At the DFT (PBEsol) level, Mn2IrCo in C2/m (at 7.5 GPa) (remark: not the ground state) shows a volume of 11 Å3/atom.

At the DFT-LDA level, iron tetraboride in Pnnm, #58 (-0.8% (100) biaxial strain) shows a DOS within ~0.2 eV of EF of 0.324 states/eV per atom, a strain-induced change in total energy of 1.831 meV per atom and a direction-averaged in-plane stress σip (positive for tension) of -5.392 GPa.

At the PBE+D3 level, B1 calcium sulphide shows a volume of 23 Å3/atom. As measured, CaS (Fm-3m) has a volume of 23.03 Å³/atom (diffraction).

At the r2SCAN meta-GGA level, Al2PAs in P3m1, #156 (+0.75% (0001) biaxial strain) shows a strain perpendicular to the (0001) plane of -0.366 %.

According to PET-MAD-S 1.6 (machine-learned potential), TaW in Cmmm, #65 has a volume of 17 Å3/atom.

At the DFT (PBEsol) level, Mg2SnGeO6 in R3, #146 shows a compression modulus of 160 GPa.

At the PET-OMat-S (machine-learned potential) level, W5Te8 in P-3m1 shows a lowest optical phonon frequency at Γ (imaginary shown as negative) of -158.8 1/cm.

At the DFT (PBE) level, Li2PdAl in F-43m shows a volume of 14 Å3/atom. Experiment gives it a volume of 13.72 Å³/atom (diffraction).

According to MACE-MPA-0 (machine-learned potential), NiAu2Sn in F-43m, #216 has a lowest optical phonon frequency at Γ (imaginary shown as negative) of 79.93 1/cm.

At the DFT (PBEsol) level, Mo2Ni3Ag3 in Pm, #6 (+3% shear deformation between [010] and [100]) shows an average nearest-neighbor distance ⟨dNN⟩ of 2.518 Å, a smallest first-neighbour distance of silver of 2.588 Å and a d_max from Ag to its first coordination shell of 2.931 Å.

At the SCAN level, AgCuAl2Se4 in I-4, #82 shows an electron effective mass of 0.15 m_e.

At the DFT (PBE) level, copper magnesium tin sulfide in I-4, #82 shows a volume of 21 Å3/atom.

According to DFT (PBEsol), GaPS2Se2 in P2/m has a DOS within ~0.2 eV of EF of 0.324 states/eV per atom.

According to PBE+D3(BJ), 1T-tin(IV) selenide has a volume of 26 Å3/atom. In the lab, it shows a volume of 25.64 Å³/atom (diffraction).

According to DFT (PBE), PbSi2C3 in P3m1, #156 has a calculated smallest valence-to-conduction band gap at the same k-point of 1.199 eV.

According to DFT (PBEsol), rokühnite (H4FeO2Cl2) (+0.5% (010) biaxial strain) has a d_max from Cl to its first coordination shell of 2.134 Å and a strain perpendicular to the (010) plane of -0.455 %.